Calculated properties

| crystal | space group | system | functional | remark | result | expt. |
|---|---|---|---|---|---|---|
| C$_2$Hf$_4$InSb | - | (11$\bar{2}$0) surface slab, about 8 Å thick (on the ordered crystal's own axes), with P for the outermost Sb | DFT-PBEsol | - | calculated electronic band gap 0.00 eV | - |
| (0001) Sn$_2$V surface | No. 181 | 9.7 Å film | HSEsol | - | calculated electronic band gap 0.00 eV | - |
| L12 NbRu$_3$ | - | gadolinium atom occupying a niobium lattice site, 1 in 8 | BEEF-vdW | doubtful: it includes the strain energy of another functional's geometry | substitution energy E$_{sub}$ 1.39 eV | - |
| YAuCuSi2 | I-4m2 | (100) surface, 12.1 Å film | HSEsol | doubtful: it includes the strain energy of another functional's geometry | surface energy σ 1.67 J m⁻² | - |
| Ga$_4$Mn | No. 166 | - | DFT-PBEsol | - | DOS within ~0.4 eV of E$_F$ 0.393 states/eV per atom; maximum spin magnetic moment on a single atom 1.054 μ_B | Ga4Mn (Im-3m): ordered moment = 0.8 μB (for Mn, at 1.5 K, by neutron powder diffraction, on a polycrystal) |
| MoV$_6$W$_5$ | No. 12 | tantalum atom occupying a tungsten lattice site (site 2 of 3), 1 in 10 | r2SCAN+SOC | - | DOS within ~0.4 eV of E$_F$ 0.942 states/eV per atom | - |
| Ag$_4$LaMg$_8$ | No. 139 | - | DFT-PBEsol | - | formation energy -0.21 eV atom⁻¹ | - |
| BaCuScTe$_3$ | No. 11 | - | hybrid DFT (HSE06) | - | volume per atom 30.7 Å³/atom | - |
| FeNiPt$_2$ | No. 99 | neutral vacancy on the iron sublattice, 32-atom cell, from the pure elements | PET-OMat-S (machine-learned potential) | - | E$_f$ 1.74 eV | - |
| (110) O$_4$TiV surface | No. 51 | 6.6 Å film | DFT (r2SCAN) | - | surface energy σ 1.12 J m⁻² | - |
| CoNiSi$_2$Ti$_2$ | No. 26 | - | DFT (r2SCAN) | - | lattice parameter along the a axis 3.646 Å; b-axis lattice constant 6.916 Å; c lattice constant 6.122 Å; ρ 5.799 g/cm³; average distance from each atom to its closest neighbor 2.378 Å; minimum interatomic distance 2.258 Å | - |
| Mo$_2$Ti | No. 164 | - | hybrid DFT (HSE06) | doubtful: it includes the strain energy of another functional's geometry | formation energy -0.10 eV atom⁻¹ | - |
| (10$\bar{1}$0) GeOsSc surface | No. 189 | 18.0 Å film | r2SCAN+SOC | - | work function Φ 4.10 eV | - |
| CoRhTaZn | No. 216 | neutral vacancy on the zinc sublattice, 32-atom cell, from the pure elements | BEEF-vdW | doubtful: it includes the strain energy of another functional's geometry | E$_f$ 1.80 eV | - |
| (100) Br$_6$Li$_2$MnTl surface | No. 2 | 15.6 Å film | DFT-PBEsol | doubtful: the cells may differ in a second way, such as a distortion that only some of them made, so their differences needn't come from the stated change | E$_{vac}$ − E$_{CBM}$ 5.87 eV | - |
| AgBaGa$_6$ | No. 123 | neutral vacancy on the silver sublattice, 32-atom cell | DFT (r2SCAN) | - | avg. 1NN radial relaxation around the defect (+ outward, − inward) -0.212 Å; greatest distance moved by any host atom 0.216 Å | - |
| (100) CdHg$_2$S$_3$ surface | No. 36 | 18.6 Å film | rSCAN | - | E$_{vac}$ − E$_{VBM}$ 5.39 eV | - |
| VCrCl4I2 | C2/m | - | r2SCAN+rVV10 | not the ground state | formation energy -1.36 eV atom⁻¹ | - |
| (11$\bar{2}$0) CsLaTe$_2$ surface | No. 166 | 4.7 Å film | hybrid DFT (HSE06) | - | calculated electronic band gap 3.06 eV | - |
| Ir$_4$Si$_5$ | No. 11 | tin atom occupying an iridium lattice site (next to 3 Ir and 7 Si), 1 in 16 | DFT-PBEsol | - | substitution energy E$_{sub}$ 4.01 eV | - |
| Au$_2$GaSn$_2$ | No. 36 | - | PET-OMat-S (machine-learned potential) | - | minimum optical phonon frequency ω$_{min}$ at the Γ point (imaginary modes negative) 18.61 cm-1 | - |
| (110) NiTi$_4$Zn surface | No. 123 | 8.4 Å film | WC | - | work function Φ 3.47 eV | - |
| ZrMnZn2Cu2 | Imm2 | - | DFT-PBEsol | - | mean bond length at the Cu site for 6-fold coordination 2.454 Å | - |
| MnFeCo2As2 | Pmc21 | - | r2SCAN+rVV10 | - | DOS within ~0.4 eV of E$_F$ 0.531 states/eV per atom; electron spin polarization in an energy window around E$_F$ -1.30 %; maximum spin magnetic moment on a single atom 3.733 μ_B | - |
| ordered ZrS$_{0.5}$Se$_{1.5}$ | No. 31 | freestanding sheet, 1 layer | mBEEF | - | E$_{vac}$ − E$_{VBM}$ 6.29 eV | - |
| half-Heusler GePtTi | No. 216 | tungsten atom occupying a titanium lattice site, 1 in 8 | DFT-PBEsol | doubtful: the moment doesn't fit the electron count, so bands are partly filled on this k-mesh | M$_{tot}$ per cell 1.571 μ_B; maximum spin magnetic moment on a single atom 0.570 μ_B | - |
| ordered Hf$_{0.75}$Ti$_{0.25}$SSe | No. 6 | freestanding sheet, 2 layers | HSE06+D3 | - | cleavage energy 0.27 J m⁻² | - |
| yttrium fluoroselenide | No. 194 | - | hybrid DFT (HSE06) | - | calculated largest gap near E$_F$ 2.694 eV; calculated highest occupied to lowest unoccupied eigenvalue gap 2.694 eV | - |
| (10$\bar{1}$0) BaMnP$_2$S$_8$ surface | No. 147 | 10.0 Å film | hybrid DFT (HSE06) | - | net magnetic moment μ 0.25 μ_B/atom | - |
| TiCr6P4 | P-6m2 | As substituting for P (6-fold site), 25% As | PBEsol+DMFT | - | maximum long-time d-shell magnetic moment in the paramagnetic phase 0.712 μ_B; maximum equal-time d-shell moment 2.076 μ_B | - |
| (001) Cu$_3$NiPt$_2$ surface | No. 141 | 5.5 Å film | DFT (r2SCAN) | doubtful | net magnetic moment μ 0.22 μ_B/atom | - |
| B$_3$N$_6$NaPb$_2$Sr$_2$ | No. 69 | - | mTASK | - | reciprocal of the direction-averaged inverse hole effective mass 0.536 m_e | - |